DFT results

* rhombohedral GeSi$_2$C$_2$ [#160]: optB88-vdW (remark: doubtful: it includes the strain energy of another functional's geometry) ΔE$_f$ 0.62 eV atom⁻¹
* Pb2Bi2Se5 [P-3m1], +2% biaxial strain in the (0001) plane, other dimensions held: GFN1-xTB (tight binding) strain energy E$_s$ 7.785 meV per atom, average of the two in-plane principal stresses (tension taken as positive) 2.235 GPa
* TiBr$_3$ (titanium tribromide), 2D slab, +1.5% biaxial strain in its plane: DFT-PBEsol net spin moment 0.25 μ_B/atom
* zinc blende silicon carbide, at 6 GPa: PBEsol+D3(BJ) volume per atom 9.9 A^3/atom; vs measured: SiC (F-43m) at ambient pressure: volume 10.35 Å³/atom (diffraction)
* tetragonal TiO$_2$ (titanium dioxide) [#136], on the lattice of SnO2: DFT-PBEsol polycrystalline shear modulus in the Voigt-Reuss-Hill approximation 78.87 GPa, E$_{VRH}$ 186.3 GPa, c$_{11}$ 145.5 GPa, c$_{13}$ 84.41 GPa, c$_{33}$ 250.9 GPa; vs measured: unstrained TiO2 (P42/mnm): Young's modulus 273 GPa (density 4200 kg/m3, read from graph); unstrained TiO2 (rutile, P42/mnm): shear modulus 112.04 GPa (single crystal, 298 K, Hill average from single-crystal constants, ultrasonic pulse), C11 270 GPa (single crystal), C13 146.6 GPa (single crystal), C33 483.95 GPa (single crystal, 298 K)
* trigonal Re$_2$Se$_3$Te [#156], on the lattice of W2Se3Te: PW91 electronic density of states near the Fermi level (within about 0.4 eV) 0.826 states/eV per atom, highest spin magnetic moment among all atomic sites 0.010 μB
* vacancy-ordered double perovskite cesium hexachloromolybdate(IV): DFT (LDA) volume per atom 26.9 A^3/atom; vs measured: volume 29.58 Å³/atom (293 K, diffraction)
* gamma-gallium selenide, +1.6% biaxial strain in the (0001) plane: SevenNet-0+D3(BJ) (machine-learned potential) volume per atom 25.4 A^3/atom; vs measured: unstrained GaSe (P63/mmc): volume 24.13 Å³/atom (diffraction)
* rhombohedral InGaSSe [#160], -3% uniaxial strain along [11-20]: PBE+D3(BJ) lowest zone-center optical phonon frequency (negative if imaginary) 47.42 cm⁻¹
* trigonal Ta$_3$W$_3$C$_2$N [#143]: SevenNet-l3i5 (machine-learned potential) volume per atom 13.1 A^3/atom
* monoclinic Hf$_3$VS$_8$ [#10], +2% uniaxial strain along [010], other dimensions held: PBE+D3(BJ) net spin moment 0.08 μ_B/atom
* rhombohedral NbW [#166]: WC (remark: doubtful: it includes the strain energy of another functional's geometry) ΔE$_f$ 0.42 eV atom⁻¹
* BaSrTiSnO6 [Pmmm], at 7.5 GPa: PET-OMat-S+D3(BJ) (machine-learned potential) lowest zone-center optical phonon frequency (negative if imaginary) -176.4 cm⁻¹
* rhombohedral CaHfAs$_2$ [#166]: MACE-MPA-0 (machine-learned potential) ΔE$_f$ -1.14 eV atom⁻¹
* monoclinic GaAl$_3$B$_2$As$_6$ [#8], -1% biaxial strain in the (001) plane: DFT-PBE volume per atom 19.8 A^3/atom
* orthorhombic AuI (gold(I) iodide) [#63]: DFT-r2SCAN (remark: doubtful) lattice parameter c 3.968 angstrom
* cubic Pb$_2$SnZrO$_6$ [#225]: DFT (LDA) (remark: doubtful: it includes the strain energy of another functional's geometry) ΔE$_f$ -2.28 eV atom⁻¹
* orthorhombic MnFe$_2$Ni$_3$ [#51], +0.75% uniaxial strain along [001]: MEAM (force field) volume per atom 11.6 A^3/atom
* tetragonal BeSnO$_2$ [#122]: vdW-DF-cx hole effective mass m$_h$* harmonically averaged over directions 0.612 mₑ
* rhombohedral Li$_6$TeO$_6$ (lithium orthotellurate) [#148], +1.2% biaxial strain in the (0001) plane: DFT-PBE volume per atom 10.3 A^3/atom; vs measured: unstrained Li6TeO6 (R-3): volume 9.70 Å³/atom (diffraction)
* monoclinic ScInGa$_2$O$_6$ [#8], +3% biaxial strain in the (001) plane: DFT-PBEsol (remark: doubtful) hole effective mass m$_h$* harmonically averaged over directions 2.505 mₑ
* CuCl2, sheet, -1.5% uniaxial strain in its plane, at right angles to a shortest lattice vector: DFT-r2SCAN (remark: doubtful) ionization potential 7.09 eV
* α-GeTe [R3m]: PW91 bulk modulus B 33 GPa; vs measured: bulk modulus 36.7 GPa (resonant ultrasound spectroscopy at room temperature)
* rock salt tin monophosphide, +4.5% uniaxial strain along [001]: PET-MAD-S 1.6 (machine-learned potential) strain energy E$_s$ 15.88 meV per atom, uniaxial tensile stress (negative in compression) 5.179 GPa